Calculated properties

PbSnSe2 (space group P1), Au substituting for Pb (site 1 of 3), 1 in 6; PBE; calculated gap between filled and empty levels: 0.000 eV
orthorhombic chromium orthovanadate, (110) slab, 13.9-Å-thick slab; PBE; calculated band gap: 0.3 eV; vs measured: CrVO4 (Cmcm): optical gap = 2.62 eV (from a Tauc plot for direct transitions, at room temperature, by optical absorption, on a pressed polycrystalline pellet)
TiO2-II (space group Pbcn), (001) surface, 7.3 Å film; PBE+U; electron affinity: 4.1 eV; vs measured: TiO2 (phase not stated): electron affinity = 4 eV
TiRu (space group R-3m); PBE; density of states within about 0.4 eV of the Fermi level: 0.284 states/eV per atom
Al3PAs2 (space group P3m1), (11-20) surface, 9.9 Å film; PBE+D3; electron affinity: 4.6 eV
Re₂MoO₉ (space group Cmmm); PBEsol (remark: doubtful); density of states within about 0.4 eV of the Fermi level: 0.302 states/eV per atom
Hf2SnGeSi2N8 (space group Pm); GLLB-SC (remark: doubtful); hole mass (harmonic mean over directions): 1.590 m_e
B2 AlPd, neutral palladium-on-aluminum antisite defect, cell size N_atoms = 32; PBEsol; mean outward shift of the defect site's first shell of neighbours: 0.141 Å; largest shift of a host atom: 0.141 Å
TiTaC2 (space group R-3m), Cl substituting for C, 1 in 14; SCAN; density of states within about 0.4 eV of the Fermi level: 0.275 states/eV per atom
ScSbSeTe2 (space group R3m), P substituting for Se, 14.3% P; PBE+D3(BJ); lattice constant a: 4.057 Å; lattice constant c: 29.07 Å; mean distance from the doped site to its 3 nearest neighbours: 2.553 Å; change in volume per atom: -1.803 %
HfTiGe2Si2 (space group C2); MACE-MPA-0 (machine-learned potential); shear modulus (Hill average): 87.06 GPa; Young's modulus (Hill average): 216.2 GPa; Poisson's ratio (Hill average): 0.242; longitudinal speed of sound in a polycrystal: 5.881 km/s; transverse speed of sound in a polycrystal: 3.433 km/s; elastic Debye temperature: 449.6 K
ordered Ga₀.₈Al₀.₂As (space group I4̄), neutral vacant arsenic site (next to 1 Al and 3 Ga), cell size N_atoms = 30; PBE; calculated widest gap near the Fermi level: 0.515 eV; calculated gap between filled and empty levels: 0.000 eV; vs measured: Ga0.8Al0.2As (alloy, F-43m): band gap = 1.7 eV (film, host layers of quantum well solar cell)
Zn4Te2SeS (space group P-42m), neutral S-on-Se antisite, 32-atom cell, from the pure elements; PBE+D3(BJ) (remark: doubtful: it includes the strain energy of another functional's geometry); defect formation energy: -0.4 eV
C54-titanium disilicide, (001) slab, 8.5-Å-thick slab; LDA (remark: doubtful: it includes the strain energy of another functional's geometry); surface energy: 2.3 J/m2
hexagonal zinc sulphide, (101̄0) slab, 9.8-Å-thick slab; r²SCAN; mean distance to the nearest neighbour: 2.273 Å; distance between the film's outermost nuclei: 8.018 Å; shortest distance between two atoms: 2.204 Å
CoNiAl₂ (space group P4/mmm); WC; density of states within about 0.4 eV of the Fermi level: 0.546 states/eV per atom
ilmenite magnesium metastannate, (0001) slab, 4.7-Å-thick slab; PBEsol; electron affinity: 2.5 eV
CsCrS2 (space group R-3m); r²SCAN; net moment: 0.8 μB/atom
CaCl2-type calcium bromide, (001) slab, 8.6-Å-thick slab; PBEsol; electron affinity: 2.3 eV
Mo4S5Se3 (space group Pm); PBE+D3(BJ); lattice constant a: 5.527 Å; lattice constant b: 3.195 Å; lattice constant c: 12.35 Å; β of the conventional cell: 90.48 °
zinc(II) oxide, (101̄0) thin film, thickness ≈ 11 Å, Ni substituted for the outermost Zn; PBEsol; largest spin moment on one atom: 1.457 μB
CoFe (space group P-6m2), (11-20) surface, 7.5 Å film; MEAM (force field); surface energy: 2.3 J/m2
ordered Hf₀.₅Zr₀.₅Se₂, 2D sheet; PBEsol; electron affinity: 5.2 eV
rock-salt InN (space group Fm-3m), (001) surface, 11.8 Å film; MACE-MPA-0 (machine-learned potential); surface energy: 0.7 J/m2